## KAg2SbS3 (space group P-1)
HSE06 hybrid DFT results
a-axis length: 6.841 Å
b-axis length: 9.499 Å
c: 11.050 Å
interaxial angle alpha: 91.40 degrees
∠(a, c): 92.63 degrees
lattice angle γ: 90.13 degrees

## C40 VSi2 (space group P6422)
DFT-LDA results
cell volume per atom: 12.2 Å³/atom
measured: volume = 12.82 Å³/atom (diffraction)